When TiHfO₄ in F4̄3m, cubic is calculated with PBEsol (remark: without LO-TO splitting), the top zone-centre optical mode is 992 cm-1.
When Al₆P₃As₂Sb in P3m1, trigonal is calculated with PBE, the mass density is 3.149 g cm⁻³, the mean distance to the closest neighbouring atom is 2.434 Å, the lattice parameter along the a axis is 4.017 Å, the unit cell dimension c is 19.86 Å and the mean Al-site bond distance (CN = 4) is 2.470 Å.
When Sn4Ge3Si5 in Cm (-1% biaxial strain in the (010) plane) is calculated with LDA, the distance from silicon to the furthest atom in its first coordination sphere is 2.605 Å and the strain component in the direction normal to (010) is 0.609 %.
We ran LDA on spinel zinc indate in Fd3̄m, cubic (ε_[111] = +1%, uniaxial) and found that its calculated band gap is 1.04 eV.
When In3GaO6 in R3 (+3.38% shear strain between [0001] and [11-20]) is calculated with PBE0@PBE, the calculated smallest valence-to-conduction band gap at the same k-point is 3.396 eV.
When NiMn₂SnO₆ in R3, rhombohedral is calculated with BLYP (remark: not the ground state), the formation enthalpy is -1.47 eV/atom.
We ran AM05 on Sc₃AlN₄ in R3̄m, rhombohedral and found that its volume is 10.5 Å3/atom.
We ran LDA on monoclinic caesium hydrogen sulfate (ε_[100] = -1.6%, uniaxial) and found that its average electron effective mass is 0.51 m_0.
We ran PBEsol on ZrTiCo2P2 in P-4m2 and found that its formation enthalpy is -1.06 eV/atom.
We ran GFN1-xTB (tight binding) on Co₃NiSi₄ in R3, rhombohedral (ε_[11̄00] = +3%, uniaxial) and found that its strain energy Es is 4.924 meV atom⁻¹ and its uniaxial normal stress (compression negative) is 4.326 GPa.
When Co3Cu2 in P3m1 (+2% biaxial strain in the (0001) plane) is calculated with r2SCAN, the magnetic moment per atom is 1.10 Bohr magnetons per atom.
We ran PET-OMat-S (machine-learned potential) on Co7Fe3 in P3m1 and found that its elastic modulus C44 is 64.78 GPa.
We ran PET-OMAD-S (machine-learned potential) on Hf4TiN5 in C2/m and found that its bulk modulus is 238 GPa.
When Hf2ZrWN4 in P3m1 (at 5 GPa) is calculated with PBEsol, the D(E) averaged from about 0.2 eV below to about 0.2 eV above EF is 0.384 states/eV per atom.
When La₃Y₃TaNbO₁₄ in P1, triclinic is calculated with SCAN (remark: doubtful), the average electron effective mass is 1.67 m_0.
We ran PBE on Ti₃Se₂O₄ in C2, monoclinic and found that its calculated band gap is 1.40 eV.
We ran PBE on SrCaTi2O6 in Cmmm (on the lattice of SrCaZr2O6) (remark: doubtful) and found that its hole effective mass (harmonic mean over directions) is 1.310 m_0.
When hafnium(IV) telluride in P3̄m1, trigonal (P = 8 GPa) is calculated with r²SCAN+rVV10, the D(E) averaged from about 0.2 eV below to about 0.2 eV above EF is 0.260 states/eV per atom and the mean magnitude of the group velocity on the Fermi surface is 5.924 10⁵ m/s.
When MgZnO2 in Pmn21 is calculated with PBE+D3(BJ), the average electron effective mass is 0.28 m_0.
When AgCu₂Au in P3m1, trigonal ((101̄0)-plane biaxial strain: -2.4%) is calculated with PET-MAD-S 1.6 (machine-learned potential), the strain energy Es is 9.178 meV atom⁻¹ and the average in-plane stress (tensile positive) is -4.187 GPa.
When Pb₇C in Amm2, orthorhombic is calculated with PBE+SOC, the D(E) averaged from about 0.2 eV below to about 0.2 eV above EF is 0.507 states/eV per atom.
We ran PBEsol on Ru₂Co₂Ni in R3m, rhombohedral (with the lattice vectors of Fe₂Co₂Ni) and found that its magnetic moment per atom is 0.61 Bohr magnetons per atom.
When BePdF₆ in R3̄, rhombohedral (-3.6% biaxial strain parallel to (0001), zero out-of-plane strain) is calculated with PBE (remark: doubtful), the strain energy Es is 13.31 meV atom⁻¹.
When SnGe₄SiN₈ in Pm, monoclinic (ε_[100] = -1.6%, uniaxial) is calculated with PBEsol, the lattice parameter along the a axis is 7.931 Å, the length of lattice vector b is 3.112 Å, the unit cell dimension c is 8.167 Å, the mass density is 5.173 g cm⁻³, the mean distance to the closest neighbouring atom is 1.820 Å and the shortest Ge–neighbor distance in the first coordination shell is 1.804 Å.
When ScInO₃ in Cm, monoclinic is calculated with SevenNet-l3i5 (machine-learned potential), the volume is 13.1 Å3/atom.
We ran r²SCAN+rVV10 on In₃GaSe₃S in P3m1, trigonal ((0001)-plane biaxial strain: +1.2%) and found that its strain energy Es is 2.320 meV atom⁻¹ and its average in-plane stress (tensile positive) is 1.105 GPa.
We ran r²SCAN+D3(BJ) on an atomically thin sheet of In₂Ga₄Se₃S₃ and found that its hole effective mass (harmonic mean over directions) is 2.547 m_0.
We ran PBE on HfZrSi₂O₈ in Cmm2, orthorhombic and found that its hole effective mass (harmonic mean over directions) is 2.311 m_0.
We ran PBEsol on FeCr2S4 in Fd-3m (+2.4% uniaxial strain along [110], other dimensions held) and found that its magnetic moment per atom is 0.29 Bohr magnetons per atom. Measurements on unstrained FeCr2S4 (spinel, Fd-3m) find a saturation moment per atom of 0.214 μB.
We ran PBEsol on delta-TiCu in P4/mmm and found that its volume is 13.6 Å3/atom. Measurements on it find a volume of 14.08 Å³/atom (diffraction).
When Ge₃Si in R3̄m, rhombohedral (+1.5% biaxial strain parallel to (0001), zero out-of-plane strain) is calculated with r2SCAN, the strain energy Es is 6.236 meV atom⁻¹ and the average in-plane stress (tensile positive) is 2.899 GPa.
When Zn2CdHgS4 in P-42m is calculated with PBE, the formation enthalpy is -0.58 eV/atom.